Simulation summary

When dicobalt nitride (space group P4₂/mnm) is calculated with LDA, the density of states N(E) averaged over approximately EF ± 0.2 eV is 0.849 states/eV per atom. We ran TM on Co1 Rh1 Si2 Sr2 (space group P-4m2) (+2.4% biaxial strain in the (001) plane) and found that its calculated band gap is 0.0 eV. When Mg3Hg2S4Te (space group Imm2) is calculated with PBEsol, the electron effective mass m* is 0.13 mₑ. We ran SevenNet-l3i5 (machine-learned potential) on SrZn5Bi4 (space group P-3m1) and found that its heat of formation is -0.1 eV atom⁻¹. We ran HSE06 on Al4 Au1 Cu1 Sc6 (space group I4/mmm) and found that its calculated band gap is 0.0 eV. When Ga2O3 (R-3c) is measured, the band gap is 5.1 eV (α, corundum). When α-gallia is calculated with HSE06, the calculated band gap is 4.6 eV. When Sn1 Tm1 Zn1 (space group P6₃/mmc) is calculated with PBEsol, the total magnetic moment per atom is 0.4 Bohr magnetons per atom. When Co3 Si1 (space group Fm-3m) is calculated with TASK, the total magnetic moment per atom is 1.2 Bohr magnetons per atom. When MnPt2Co3 (space group C2/m) (+0.75% uniaxial strain along [010]) is calculated with PBEsol, the density of states N(E) averaged over approximately EF ± 0.2 eV is 1.546 states/eV per atom, the DOS spin polarization near EF is -24.59 %, the highest spin magnetic moment among all atomic sites is 2.904 μB, the energy difference ΔE with respect to the unstrained lattice is 0.352 meV per atom and the uniaxial stress σ (positive in tension) is 1.087 GPa. We ran HSE06 on Mn1 O3 Zr1 (space group R3c) (+0.75% biaxial strain in the (0001) plane) and found that its total magnetic moment per atom is 0.0 Bohr magnetons per atom. When PbSnS2 (space group Amm2) (+1% biaxial strain in the (001) plane) is calculated with rVV10, the direction-averaged hole mass mh (harmonic mean) is 0.224 mₑ, the energy difference ΔE with respect to the unstrained lattice is 1.856 meV per atom and the mean in-plane normal stress in the tension-positive convention is 1.188 GPa. We ran WC on Ba2 O1 S3 Sn1 (space group Immm) (remark: doubtful) and found that its direction-averaged hole mass mh (harmonic mean) is 0.653 mₑ. We ran HSE06 on Ga2 Mg1 N4 Sn1 (space group Amm2) and found that its calculated band gap is 1.3 eV. We ran PBEsol on Fe2 Si2 U1 (space group I4/mmm) (+1.5% biaxial strain in the (001) plane) and found that its out-of-plane strain normal to (001) is -0.951 %. We ran EV93 on Ca1 Cl6 Si1 (space group R-3) and found that its calculated smallest direct gap is 3.868 eV. We ran MVS on Ge1 N8 Si2 Sn3 (space group Cm) (at 10 GPa) and found that its direction-averaged hole mass mh (harmonic mean) is 0.710 mₑ. When LaIr2Ga2 (space group P4/nmm) is calculated with PET-OMat-S (machine-learned potential), the bulk modulus is 130 GPa. We ran MS-PBEl on Rb3SbF6 (space group R3) and found that its electron effective mass m* is 1.98 mₑ. We ran PBEsol on Fe1 P1 Ta4 (space group P4/mcc) (-1.2% biaxial strain in the (001) plane) and found that its reflectance at 589 nm is 55.45 %, its n(589 nm) is 4.379, its k (589 nm) is 3.222, its n(193 nm) is 2.052 and its k (193 nm) is 2.493. When InB7P6As2 (space group P3m1) (+1.6% biaxial strain in the (0001) plane, other dimensions held) is calculated with rMS-RPBEl, the calculated band gap is 0.0 eV. We ran rVV10 on γ-PdCl2 (space group P21/c) and found that its calculated smallest direct gap is 0.802 eV. We ran LDA on rock-salt cadmium(II) oxide (+1% biaxial strain in the (001) plane) and found that its density of states N(E) averaged over approximately EF ± 0.2 eV is 0.219 states/eV per atom and its mean magnitude of the group velocity on the Fermi surface is 2.277 10⁵ m/s. We ran AM05+SOC on Cu2GaMnSe4 (space group Aem2) (remark: not the ground state) and found that its density of states N(E) averaged over approximately EF ± 0.4 eV is 0.379 states/eV per atom and its highest spin magnetic moment among all atomic sites is 3.912 μB. When Re1 S4 Se4 W3 (space group Imm2) is calculated with r2SCAN+D3(BJ), the crystallographic density Dx is 8.495 g/cm3, the mean NN distance is 2.433 angstrom, the unit cell dimension a is 3.214 angstrom, the lattice constant b is 25.57 angstrom, the unit-cell edge length c is 5.623 angstrom and the mean Re-site bond distance (CN = 6) is 2.470 angstrom. When Au6 Sn5 (space group C2/m) is calculated with HSE06 (remark: doubtful: it includes the strain energy of another functional's geometry), the heat of formation is 0.0 eV atom⁻¹. We ran rVV10 on C₇H₅NO₅ (space group P-1) (-0.75% biaxial strain in the (001) plane) and found that its calculated band gap is 2.3 eV. When K1 P1 Zn1 (space group P-6m2) is calculated with BEEF-vdW, the calculated band gap is 0.8 eV. We ran PBEsol on Mg2 N4 Si1 Sn1 (space group I-4) (remark: without LO-TO splitting) and found that its top zone-centre optical mode is 767 cm-1. As measured, unstrained PdCu3 (Fm-3m) has a band gap of 0 eV (a metal, no gap). When L12 PdCu3 (space group Pm-3m) (+1% uniaxial strain along [001]) is calculated with r2SCAN, the calculated band gap is 0.0 eV. We ran HSE12s on Bi1 Hf6 In1 (space group Pm-3) (on the lattice of Ti6InBi) and found that its density of states N(E) averaged over approximately EF ± 0.2 eV is 0.808 states/eV per atom. When FePbGe (space group Ima2) is calculated with PBEsol, the heat of formation is 0.2 eV atom⁻¹. Measurements on Rb2O (Fm-3m) find a volume of 25.52 Å³/atom (diffraction). When Rb2O (space group I41/amd) is calculated with SevenNet-l3i5 (machine-learned potential), the cell volume per atom is 29 Å³/atom.